## SnP3 (R-3m)
r2SCAN results
atomic volume: 21.3 Å^3/atom
measured: volume = 20.65 Å³/atom (diffraction)

## HfZrGeSi (P4/mmm)
PBEsol results
remark: without LO-TO splitting
highest-frequency Γ mode without LO–TO splitting: 349 cm-1

## RhIrAl2 (P4/mmm)
PET-OMAD-S (machine-learned potential) results
K_0: 208 GPa

## TaNbN2 (P-6m2), 1 + 1 superlattice
PET-OMat-S (machine-learned potential) results
atomic volume: 11.0 Å^3/atom